Computed values

Within time-dependent LDA, tetratantalum hafnium pentacarbide (space group I4/mmm) is found to have a position of the main maximum of −Im(1/ε) in TD-DFT of 25.8 eV.
Rb2Zn4As3H (space group P-3m1) was studied in HSE06, where its calculated Eg (direct) equals 0.74 eV.
Li4BH4Cl3 (space group Cc) was studied in r2SCAN, where its enthalpy of formation equals -1.21 eV per atom.
Within r2SCAN+rVV10, the potassium platinum arsenide K2PtAs2 (space group Cmmm) is found to have a calculated energy gap of 0.00 eV.
TiZn7 intermetallic (space group Fm-3m) was studied in linear response in PBEsol, where its λ equals 0.46.
the cerium beryllium boride CeBeB (space group P-62m) was studied in r2SCAN, where its enthalpy of formation equals 0.07 eV per atom.
Within r2SCAN, CsYS2 (space group P63/mmc) is found to have a calculated energy gap of 2.62 eV.
Within r2SCAN+rVV10, VAg5S4Cl2 (space group Amm2) is found to have an enthalpy of formation of -0.53 eV per atom.
Al2Cu2Si3P7 (space group Imm2) was studied in r2SCAN, where its atomic volume equals 18.5 Å³ per atom.
TiNbN2 (space group R-3m) was studied in r2SCAN, from the optical spectrum, where its free-carrier plasma energy equals 7.92 eV. Experimentally, Ti0.5Nb0.5N (alloy, Fm-3m) has a plasma energy of 8.67 eV (film, ellipsometry).
Li2BaBi2 (space group I4/mmm) (wavelength: 633, thickness: 10) was studied in r2SCAN, where its plasma energy (minimum over polarisation directions) equals 1.21 eV, its spectral width of the transparent region above the lowest plasmon frequency equals 0.12 eV, its R(633 nm) equals 33 %, its plasmonic quality factor −ε1/ε2 at 633 nm equals 0.00, its CIE 1976 lightness (L*) equals 53 and its redness (a*) equals 13.
Zr4CON2 (space group I4/mmm) was studied in r2SCAN, where its D_calc equals 7.08 g cm⁻³, its atomization energy per atom equals 7.28 eV per atom and its D(EF) equals 0.29 per eV per atom.